Task: estimate the PBEsol result for graphene under 3% of biaxial tension.
Answer: work function 4.55 eV

Q: What does RPBE on rescaled PBEsol geometries give for the (4 3 -1) surface plane of MoSi2 (C11b structure, unreconstructed, vicinal to (110), third lowest-energy edge termination in PBEsol at midway chemical potentials, whose least coordinated atom is Mo with 5 neighbours, with 1 fewer Si atom per period than the crystal and its terraces would have) (remark: not checked against measurements)?
A: The work function is 3.75 eV.

Q: What does LDA on rescaled PBEsol geometries give for the (301) surface of Mo [Im-3m] (unreconstructed, vicinal to (100)) (remark: not checked against measurements)?
A: The work function is 4.17 eV.
Experimentally, Mo (bcc, Im-3m) has a work function of 4.27 eV.

Q: What does PBEsol give for Cu(111) with a quarter monolayer of Cl (remark: the added element's arrangement is assumed)?
A: The work function is 5.19 eV.

Task: estimate the RPBE on rescaled PBEsol geometries result for the (553) surface of Rh [Fm-3m] (vicinal to (111), no surface reconstruction) (remark: not checked against measurements).
Answer: work function 4.71 eV
In experiments on Rh (Fm-3m), the work function is 4.65 eV (mean of literature values, surface cleanliness less certain).

Q: What does RPBE give for a pseudomorphic double layer of palladium on the (0001) surface of ruthenium (remark: the added element's arrangement is assumed)?
A: The work function is 5.09 eV.

Q: What does optB88-vdW//rev-vdW-DF2 give for the (111) surface of Ir [Fm-3m] (remark: not checked against measurements)?
A: The work function is 5.74 eV.
Measurements on Ir (fcc, Fm-3m) find a work function of 5.76 eV ((111) face, listed as experimental).

Task: estimate the optB88-vdW//rev-vdW-DF2 result for the (211) surface of Al3Ta [I4/mmm] (outer planes as cut: Al/Al/Ta/Al at depths of 0.0/0.4/0.8/1.3 Å, axes: 3.8 × 3.8 × 8.6 Å) (remark: not checked against measurements).
Answer: work function 4.63 eV
When Al3Ta (phase not stated) is measured, the work function is 3 eV (1500 K, approximate).

Task: estimate the r2SCAN+rVV10//rev-vdW-DF2 result for the (110) surface of Ni2Si [Pnma] (outer planes as cut: Si/Si/Ni/Ni at depths of 0.0/0.2/0.4/0.7 Å, axes: 5.0 × 3.7 × 7.0 Å) (remark: not checked against measurements).
Answer: work function 4.98 eV
When Ni2Si (Pnma) is measured, the work function is 4.94 eV.

Task: estimate the r2SCAN+rVV10//rev-vdW-DF2 result for the (211) surface of TiAl3 [I4/mmm] (outer planes as cut: Al/Ti/Al/Al at depths of 0.0/0.4/0.8/1.3 Å, axes: 3.8 × 3.8 × 8.6 Å) (remark: not checked against measurements).
Answer: work function 3.96 eV

Task: estimate the LDA on rescaled PBEsol geometries result for the (132) surface of NiSi2 (fluorite structure, unreconstructed, terrace ending in a whole Si-Ni-Si layer, vicinal to (111), lowest-energy edge termination in PBEsol at midway chemical potentials, whose least coordinated atom is Si with 5 neighbours, stoichiometric) (remark: not checked against measurements).
Answer: work function 4.98 eV

Task: estimate the r2SCAN+rVV10//rev-vdW-DF2 result for the (100) surface of NiSi [Pnma] (outer planes as cut: Si/Ni/Ni/Si at depths of 0.0/0.9/1.0/1.9 Å, axes: 5.2 × 3.4 × 5.6 Å) (remark: not checked against measurements).
Answer: work function 4.99 eV
Measurements on NiSi (Pnma) find a work function of 4.82 eV.

Q: What does RPBE//rev-vdW-DF2 give for the (100) surface of TiSi [Pnma] (outer planes as cut: Ti/Ti/Si/Si at depths of 0.0/1.0/1.8/2.4 Å, axes: 6.5 × 3.6 × 5.0 Å) (remark: not checked against measurements)?
A: The work function is 3.55 eV.

Q: What does optB88-vdW//rev-vdW-DF2 give for the (10-10) surface of Ti5Si3 [P63/mcm] (outer planes as cut: Ti2/Ti2/Si2/Si2 at depths of 0.0/0.5/0.9/2.3 Å) (remark: not checked against measurements)?
A: The work function is 3.91 eV.
In the lab, Ti5Si3 (P63/mcm) shows a work function of 3.71 eV.

Task: estimate the RPBE//rev-vdW-DF2 result for the (211) surface of RhAl [Pm-3m] (remark: not checked against measurements).
Answer: work function 4.29 eV

Q: What does RPBE//rev-vdW-DF2 give for the (102) surface of PtSi [Pnma] (outer planes as cut: Pt/Si/Pt/Si at depths of 0.0/0.6/0.7/1.0 Å, axes: 5.7 × 3.6 × 6.0 Å) (remark: not checked against measurements)?
A: The work function is 4.66 eV.
In the lab, PtSi (Pnma) shows a work function of 5.4 eV (300 K).

Q: What does rev-vdW-DF2 give for the (10-10) surface of TaSi2 [P6_422] (outer planes as cut: Si/Si2/Ta/Si2 at depths of 0.0/0.7/1.3/2.0 Å) (remark: not checked against measurements)?
A: The work function is 4.83 eV.
Experiment gives TaSi2 (P6222) a work function of 4.71 eV (298 K).

Q: What does LDA on rescaled PBEsol geometries give for the (112) surface of TiN [Fm-3m] (unreconstructed vicinal with (111) terraces ending in N, next-to-lowest-energy edge termination in PBEsol with chemical potentials halfway between their limits, least coordinated site 3-coordinate Ti, 1.3 N missing per repeat compared with bulk and terraces) (remark: not checked against measurements)?
A: The work function is 4.10 eV.
As measured, TiN (Fm-3m) has a work function of 3.74 eV.

Q: What does r²SCAN give for the (100) surface of ZrN [Fm-3m] (16.1 Å slab, relaxed in the 1×1 cell, cut between atomic planes 2.29 Å apart, with Zr and N outermost on both sides)?
A: The work function is 2.09 eV.
Experimentally, ZrN (Fm-3m) has a work function of 3.9 eV.

Task: estimate the optB88-vdW//rev-vdW-DF2 result for the (310) surface of AlCu [C2/m] (outer planes as cut: Cu/Cu/Al/Cu at depths of 0.0/0.3/0.5/0.8 Å, axes: 12.1 × 4.1 × 6.9 Å) (remark: not checked against measurements).
Answer: work function 4.69 eV

Q: What does r2SCAN+rVV10//rev-vdW-DF2 give for the (111) surface of Rh2Si [Pnma] (outer planes as cut: Si/Si/Rh/Rh at depths of 0.0/0.2/0.8/1.0 Å, axes: 5.5 × 3.9 × 7.4 Å) (remark: not checked against measurements)?
A: The work function is 4.98 eV.

Task: estimate the RPBE//rev-vdW-DF2 result for the (10-11) surface of Al5W [P6_322] (outer planes as cut: Al/Al/Al/Al at depths of 0.0/0.3/0.6/0.9 Å, number 1 by rising energy of 2 such terminations, which differ deeper down) (remark: not checked against measurements).
Answer: work function 4.27 eV

Task: estimate the rev-vdW-DF2 result for the (001) surface of ZrSi2 [Cmcm] (axes: 3.7 × 14.8 × 3.7 Å) (remark: not checked against measurements).
Answer: work function 4.49 eV
In the lab, ZrSi2 (Cmcm) shows a work function of 3.9 eV (approximate mid-value of reported values).

Q: What does r2SCAN+rVV10 on rescaled PBEsol geometries give for the (112) surface of ScAl3 (L12 structure, unreconstructed, vicinal to (111), second lowest-energy edge termination in PBEsol at midway chemical potentials, whose least coordinated atom is Al with 7 neighbours, with 0.33 fewer Sc atoms per period than the crystal and its terraces would have) (remark: not checked against measurements)?
A: The work function is 4.19 eV.

Q: What does optB88-vdW//rev-vdW-DF2 give for the (110) surface of IrAl [Pm-3m] (remark: not checked against measurements)?
A: The work function is 5.18 eV.

Q: What does RPBE give for Ta3Zn surface alloy on Ta(110), confined to the top layer (remark: the added element's arrangement is assumed)?
A: The work function is 4.23 eV.

Task: estimate the LDA on rescaled PBEsol geometries result for the (2 -1 1) surface of RuAl [Pm-3m] (unreconstructed, vicinal to Al-ended (100), second lowest-energy edge termination in PBEsol at midway chemical potentials, whose least coordinated atom is Al with 4 neighbours, with 1 more Al atom per period than the crystal and its terraces would have) (remark: not checked against measurements).
Answer: work function 4.20 eV

Task: estimate the RPBE on rescaled PBEsol geometries result for the (112) surface of CoSi2 (fluorite structure, unreconstructed, terrace ending in a whole Si-Co-Si layer, vicinal to (111), third lowest-energy edge termination in PBEsol at midway chemical potentials, whose least coordinated atom is Co with 4 neighbours, with 1 fewer Si atom per period than the crystal and its terraces would have) (remark: not checked against measurements).
Answer: work function 4.31 eV

Q: What does optB88-vdW//rev-vdW-DF2 give for the (001) surface of HfSi [Pnma] (outer planes as cut: Si/Hf/Hf/Si at depths of 0.0/0.1/1.4/1.5 Å, axes: 6.9 × 3.8 × 5.2 Å) (remark: not checked against measurements)?
A: The work function is 4.27 eV.

Task: estimate the optB88-vdW//rev-vdW-DF2 result for the (10-13) surface of VSi2 [P6_222] (outer planes as cut: Si/Si2/V/Si2 at depths of 0.0/0.3/0.6/0.9 Å) (remark: not checked against measurements).
Answer: work function 4.88 eV
When VSi2 (P6222) is measured, the work function is 3.2 eV (298 K).

Task: estimate the PBEsol result for the (2 2 -1) surface plane of WSi2 (C11b structure, unreconstructed, vicinal to (110), third lowest-energy edge termination in PBEsol at midway chemical potentials, whose least coordinated atom is W with 5 neighbours, with 1 fewer Si atom per period than the crystal and its terraces would have) (remark: not checked against measurements).
Answer: work function 4.16 eV

Q: What does r2SCAN+rVV10 on rescaled PBEsol geometries give for the (335) surface of Al [Fm-3m] (unreconstructed, vicinal to (111)) (remark: not checked against measurements)?
A: The work function is 4.26 eV.
Measurements on Al (Fm-3m) find a work function of 4.08 eV (approximate, electrode metal).